First-principles data

formula	symmetry	case	method	result	experiment
Cs₃MgCo₂FeO₈	P4̄, No. 81	-	HSE06	calculated min. direct gap 2.92 eV; density 4.14 g/cm^3; formation energy with respect to competing phases 80 meV atom⁻¹	-
BaLaYMnO₆	P2₁, No. 4	-	r²SCAN+U	heat of formation -3.19 eV per atom	-
Sc₃BSe₆	P6₃/m, No. 176	-	r²SCAN+rVV10	mean atomic volume 25.0 Å³/atom	-
Hf₃V₂O₈	P2/c, No. 13	-	HSE06	calculated min. direct gap 2.68 eV	-
Sr₂Sc₂B₄O₁₁	P1̄, No. 2	-	r²SCAN	density 3.88 g/cm^3; formation energy with respect to competing phases 57 meV atom⁻¹; cohesive energy (E_coh) 6.65 eV per atom	-
CoMnFeCrN₄	Pc, No. 7	-	r²SCAN	magnetization M 0.25 μB/atom	-
Cu₂Cd₃O₅	C2/c, No. 15	-	r²SCAN+U	heat of formation -1.09 eV per atom	-
Lu₂ZnO₄	Fddd, No. 70	-	r²SCAN	heat of formation -3.09 eV per atom	-
TaVS₆	P1̄, No. 2	-	r²SCAN	heat of formation -0.81 eV per atom	-
Sc₂S₅	C2, No. 5	-	r²SCAN+rVV10	heat of formation -1.39 eV per atom	-
Al₂VO₄	Imma, No. 74	-	HSE06	magnetization M 0.00 μB/atom	-
Cu₇O₃	Pmmm, No. 47	-	r²SCAN	site magnetic moment (max.) 0.58 μB; magnetic polarization J 0.00 T; magnitude of the spin polarisation of the Fermi-level density of states 0.00 %; FM stabilisation energy against the most favourable competing order -38 meV per magnetic atom	-
Ti₄MnGaAl₂	Pmmm, No. 47	-	r²SCAN	site magnetic moment (max.) 3.65 μB; magnetic polarization J 0.02 T; magnitude of the spin polarisation of the Fermi-level density of states 25 %; FM stabilisation energy against the most favourable competing order 68 meV per magnetic atom	-
Y₂ZnRuO₆	P2₁/c, No. 14	-	r²SCAN	mean atomic volume 11.5 Å³/atom	-
ZrTaN₃	Pnma, No. 62	-	r²SCAN	density 9.05 g/cm^3; formation energy with respect to competing phases 25 meV atom⁻¹; cohesive energy (E_coh) 7.10 eV per atom	-
CaMnAl₂O₆	C2, No. 5	-	r²SCAN+U	density 3.57 g/cm^3; formation energy with respect to competing phases 10 meV atom⁻¹	-
AgZn3ScSe5	P3m1	-	r²SCAN+rVV10	density 5.71 g/cm^3; formation energy with respect to competing phases 87 meV atom⁻¹; cohesive energy (E_coh) 3.52 eV per atom	-
VSi₂N₄	P6₃/mmc, No. 194	-	r²SCAN	modulus of rigidity (G) 73 GPa; Young's modulus of elasticity 178 GPa	-
Ga₄VO₈	C2/m, No. 12	-	HSE06	mean atomic volume 11.0 Å³/atom	-
BaRh₂SiS₆	P1̄, No. 2	-	HSE06	heat of formation -1.08 eV per atom	-
AgCuSe₃	C2/c, No. 15	-	r²SCAN	magnetization M 0.00 μB/atom	-
RbBi2VO6	Cc	-	r²SCAN+rVV10	magnetization M 0.00 μB/atom	-
AgAu2BiO	I4/mmm	-	r²SCAN+rVV10	density 13.06 g/cm^3; formation energy with respect to competing phases 158 meV atom⁻¹; cohesive energy (E_coh) 3.57 eV per atom; electronic DOS g(E_F) 0.43 per eV per atom	-
AgAs3	I-42d	-	r²SCAN+rVV10	magnetization M 0.00 μB/atom	-
Mg2V3S5	C2/c	u: 5.2, double counting: following, bands: pbesol, kelvin: 600	PBEsol+DMFT at 600 K with U = 5.2 eV	minimum of the magnetic-ion character at the VBM and at the CBM (DMFT, 0 if gapless or if the gap is set by a wide band) 84 %	-
InAlTe₂	I4/mcm, No. 140	-	r²SCAN with spin-orbit coupling	E_inv (r2SCAN, negative for inverted bands) 1.05 eV	-
Al(AsF₆)F₂	C2/m, No. 12	-	diffusion Monte Carlo on cohesion (with LDA's fixed nodes, against r²SCAN)	DMC correction to the cohesive energy -0.02 eV per atom	-
Li4Hf2TiS6	P21/m	no spin	r²SCAN	calculated VBM–CBM gap 0.00 eV	-
Ba4Mn2TiSnO11	P42/mmc	-	HSE06	calculated VBM–CBM gap 1.72 eV	-
Pt₂BeSi	Pmn2₁, No. 31	-	r²SCAN	bulk modulus B 180 GPa	-
KSb	P21/c	-	r²SCAN+rVV10	mean atomic volume 37.5 Å³/atom	volume = 37.95 Å³/atom (diffraction)
ZnGa₂As₂	P3m1, No. 156	-	r²SCAN+rVV10	heat of formation -0.33 eV per atom	-